First-principles data

When hexagonal ordered W₀.₅Mo₀.₅Se₂ (space group P6̄m2, no. 187) (+1.5% biaxial strain parallel to (0001), zero out-of-plane strain) is calculated with r²SCAN, the theoretical E_gap is 0.90 eV. Measurements on W0.5Mo0.5Se2 (monolayer, P63/mmc) find an optical gap of 1.63 eV (monolayer, 12 K, photoluminescence). We ran GGA-PBEsol on 9R copper and found that its theoretical E_gap is 0.00 eV. Experimentally, Cu (Fm-3m) has a band gap of 0 eV (a metal, no gap). When tetragonal Mn₆FeNi₇ (space group P4/mmm, no. 123) is calculated with PW91, the theoretical E_gap is 0.00 eV. We ran DFT-LDA on monoclinic WMo₆CrN₈ (space group Pm, no. 6) (+2% equibiaxial strain in (001)) and found that its theoretical E_gap is 0.00 eV.